(11-20)-oriented CdHgTe2 surface [R3m, No. 160], 4.6 Å film by DFT (PBEsol) → CBM depth below vacuum 3.58 eV
Ge3Si6C [Cm, No. 8] by DFT (PBEsol) → heat of formation 0.20 eV atom⁻¹
(110)-oriented 3C-GaP surface, 11.7 Å film by HSE06@PBE → ionization potential 5.76 eV; vs observed: ionisation energy 5.95 eV ((110) face)
Zn3SSe2 [P3m1, No. 156], As atom occupying a Se lattice site (site 1 of 2), 1 in 8 by DFT (PBE) → lattice constant a 3.961 angstrom, lattice parameter c 9.838 angstrom, average distance from the dopant site to its 4 nearest neighbors 2.431 angstrom, relative change in volume per atom -0.282 %
Si3CGe2 [P3m1, No. 156], neutral Si monovacancy (next to 1 C), 24-atom cell, from the pure elements by DFT (PBEsol) → ΔEf 1.64 eV
ZrTa5C6 [P-3m1, No. 164], N atom occupying a C lattice site (site 1 of 3), 1 in 24 by DFT (PBEsol) → lattice constant a 3.163 angstrom, lattice parameter c 15.51 angstrom, average distance from the dopant site to its 6 nearest neighbors 2.275 angstrom, relative change in volume per atom -0.226 %
WTiO4 [Pnc2], neutral Ti-on-W antisite, 24-atom cell, from the pure elements by DFT (PBEsol) → ΔEf -4.00 eV
(110)-oriented zinc-blende SiGe surface, 9.8 Å film, hydrogen-capped by r²SCAN+rVV10 → ionization potential 4.65 eV
(0001)-oriented alpha-Rh2O3 surface, 4.6 Å film by DFT-LDA → work function φ 5.21 eV
HfTi4N5 [Immm, No. 71] by r²SCAN+rVV10 → calculated band-gap energy 0.00 eV
(11-20)-oriented BAlN2 surface [P3m1, No. 156], 4.3 Å film by DFT (PBEsol) → CBM depth below vacuum 3.14 eV
Hf2MoWO10 [Pm, No. 6] by r2SCAN meta-GGA → calculated band-gap energy 1.02 eV
beta-Si3N4 [P6_3/m, No. 176], neutral Si monovacancy, 28-atom cell by DFT (PBE) → average displacement of first-nearest-neighbor atoms away from the defect site 0.132 angstrom, displacement d_max of the most displaced host atom 0.196 angstrom
(10-11)-oriented PbSb2O6-type SrSb2O6 surface [P-31m, No. 162], 14.0 Å film by DFT (PBEsol) → CBM depth below vacuum 4.62 eV
(110)-oriented NbP surface [I4_1md, No. 109], 7.1 Å film by DFT (PBE) → work function φ 3.95 eV
Hf2ZrTiO8 [Pm, No. 6] by HSE06 hybrid DFT → calculated widest gap in the density of states around EF 4.701 eV, calculated energy gap between occupied and unoccupied states 4.701 eV
LiMg3Ag4 [Im-3m, No. 229], neutral Ag monovacancy, 32-atom cell, from the pure elements by PET-MAD-S 1.6 (machine-learned potential) → ΔEf 0.66 eV
Zn6S5Se [Cm], Sb substituting for S (site 1 of 5), 1 in 10 by MACE-MPA-0 (machine-learned potential) → substitution energy E_sub 2.79 eV
In3Sb3SeS8 [Cm, No. 8] by PBE+D3 (remark: doubtful) → hole effective mass (harmonic mean over directions) 0.940 mₑ
InGaNAs [P3m1, No. 156] by DFT (PBEsol) → heat of formation -0.11 eV atom⁻¹
PbI2 [P42/mnm], (001) surface, 7.1 Å film by DFT-LDA → CBM depth below vacuum 4.34 eV
ZrO2, (101) film, about 15 Å thick, with Se for the outermost O by DFT (PBE) → CBM depth below vacuum 4.61 eV
SiSn [Pmma, No. 51] by PW91 → density of states within about 0.4 eV of the Fermi energy 0.119 states/eV per atom
CuAu-ordered GaAlN2, Ge atom occupying a Ga lattice site, 12.5% Ge by DFT (PBEsol) → lattice constant a 3.143 angstrom, lattice parameter c 4.439 angstrom, average distance from the dopant site to its 4 nearest neighbors 1.895 angstrom, relative change in volume per atom 0.377 %
(100)-oriented CdZn4STe4 surface [Imm2, No. 44], 4.3 Å film by DFT (PBE) → surface energy γ 0.19 J/m²
WVS3Se [P3m1], neutral V vacancy, 24-atom cell, from the pure elements by vdW-DF (remark: doubtful: it includes the strain energy of another functional's geometry) → ΔEf 4.87 eV
WMoS2Te2 [Cm, No. 8], nanosheet, 1 layer by PET-OMat-S+D3(BJ) (machine-learned potential) → energy of cleavage 0.52 J/m²
TiCo2Mn [Fm-3m], (110) surface, 6.0 Å film by DFT-LDA → density of states within about 0.2 eV of the Fermi energy 0.973 states/eV per atom, largest single-site spin moment (m_max) 2.989 Bohr magnetons
Sn3SiO8 [C2, No. 5] by DFT (PBE) → calculated band-gap energy 2.21 eV
antiperovskite Na3OBr, S atom occupying a Br lattice site, 25% S by DFT (PBE) → lattice constant a 4.585 angstrom, average distance from the dopant site to its 12 nearest neighbors 3.164 angstrom, relative change in volume per atom -1.647 %
Ca2SnGe, (010) thin film, about 9 Å thick (on the ordered crystal's own axes) by optB88-vdW → density of states within about 0.2 eV of the Fermi energy 0.658 states/eV per atom
Hg4ZnTe5 [R3m], (11-20) surface, 6.8 Å film by DFT (PBEsol) → surface energy γ 0.20 J/m²